Measurements on C4H5BrClN3 (P-1) find a volume of 11.97 Å³/atom (158 K, diffraction). r2SCAN+rVV10 gives C4H5BrClN3 (P-1) a V/N of 11.6 Å^3/atom.
SevenNet-0 (machine-learned potential) gives Mn3Se6V (R-3) (+0.8% biaxial strain in the (0001) plane) a V/N of 21.0 Å^3/atom.
DFT-r2SCAN predicts that LaMgBi2 (I4/mmm) has a V/N of 30.5 Å^3/atom.
DFT-r2SCAN gives Ag2Ga3Sr (P6/mmm) a V/N of 20.1 Å^3/atom.
DFT-r2SCAN predicts that ordered InP0.25As0.25Sb0.5 (I-42m) has a V/N of 31.0 Å^3/atom.
GFN1-xTB (tight binding) predicts that NbWMoSe6 (Cm) has a V/N of 18.4 Å^3/atom.
rev-vdW-DF2 predicts that Hf2Se6Sn (P-31m) has a V/N of 25.5 Å^3/atom.
DFT-PBEsol predicts that EuGe2NiSn (I4mm) has a V/N of 19.7 Å^3/atom.